Computed values

Cu2NiSnS4 in Fmm2
functional: WC
volume: 18.7 A^3/atom

GePb₃C₄ in R3m, at p = 15 GPa
functional: LAK
density of states N(E) averaged over approximately EF ± 0.2 eV: 0.142 states/eV per atom

Al₂BN₃ in P6₃mc
functional: PBEsol
unit-cell parameter a: 2.948 Å
c: 14.36 Å
density: 3.284 g/cm3
average nearest-neighbor distance ⟨dNN⟩: 1.720 Å

WFeN₂ in P6̄m2, [112̄0]–[0001] shear strain: +2.25%
functional: PBEsol
average nearest-neighbor distance ⟨dNN⟩: 2.088 Å
shortest N–neighbor distance in the first coordination shell: 2.082 Å
longest N–neighbour distance in the first coordination sphere: 2.156 Å

MnO2 in Fd-3m
functional: PW91
maximum local spin moment: 2.826 Bohr magnetons
lab value: MnO2 (rutile, P42/mnm): ordered moment = 2.34 μB (for Mn, neutron scattering)

high-temperature tetragonal niobium oxyphosphate, [001]–[100] shear strain: +2.25%
functional: PBE
hole eff. mass (directional harmonic avg.): 2.132 mₑ
strain energy per atom: 0.705 meV atom⁻¹
shear stress: 0.796 GPa

ZnCoO₂ in P3m1, -1% equibiaxial strain in (0001)
functional: PET-OMat-S (machine-learned potential)
remark: not the ground state
strain energy per atom: 1.686 meV atom⁻¹
mean biaxial stress (tension positive): -2.094 GPa

NiFeP₂Br₂ in Pm, -3.6% equibiaxial strain in (001)
functional: PET-OMat-S (machine-learned potential)
remark: doubtful: it relaxed to a cell whose proportions differ from the given one's by over 8%
strain energy per atom: 13.57 meV atom⁻¹
mean biaxial stress (tension positive): -3.499 GPa

In2Ga2Al3P7 in I-4m2, -3% uniaxial strain along [001]
functional: PBEsol
hole eff. mass (directional harmonic avg.): 0.388 mₑ
strain energy per atom: 4.548 meV atom⁻¹
stress along the uniaxial loading direction (positive for tension): -2.134 GPa

K2ClBr in R-3m, -1% biaxial strain in the (0001) plane
functional: vdW-DF2
frequency of the lowest Γ-point optical mode (negative values denote imaginary frequencies): 91.26 cm-1

NiFeSbI in P3m1
functional: PET-OMat-S (machine-learned potential)
remark: doubtful: it relaxed to a cell whose proportions differ from the given one's by over 8%; without LO-TO splitting
highest optical phonon frequency at Γ: 183 cm-1

Zn₃MgO₄ in P3m1
functional: PBE+D3(BJ)
average electron effective mass: 0.21 mₑ

L12 PtNi3 in Pm-3m, on the lattice of PtCu3
functional: EAM (force field)
Voigt–Reuss–Hill shear modulus: 61.04 GPa
aggregate Young's modulus Y (VRH): 164.4 GPa
C11: 224.8 GPa
C12: 155.2 GPa
C44: 88.88 GPa
isotropic Poisson ratio (VRH): 0.346

SnSi₅C₆ in P31m
functional: GFN1-xTB (tight binding)
incompressibility: 193 GPa

Nb₅TaN₆ in Cm
functional: r2SCAN
computed energy gap: 0.58 eV

Pt2Ni2SiGe3 in Pm
functional: PBEsol
volume: 14.4 A^3/atom